First-principles data

Au$_2$S (gold(I) sulfide) in No. 224 | DFT-HSE06 | computed energy gap 2.9 eV
LiPt3Zn2H in P4/mmm | DFT-r2SCAN | total magnetic moment per atom 0.0 μB per atom
SbSeI (antimony selenoiodide) in No. 156 | DFT-r2SCAN | average volume per atom 35 Å³/atom; vs lab value: SbSeI (Pnma): volume 31.15 Å³/atom (diffraction)
SrSeBr in No. 14, gap: HSE06, wavelength: 589, thickness: 500 | r2SCAN with independent particles and HSE06's gap, where absorption reaches 1 per μm (remark: by direct transitions alone, 0.44 eV above the indirect gap) | absorption onset (α = 1 μm⁻¹) 2.73 eV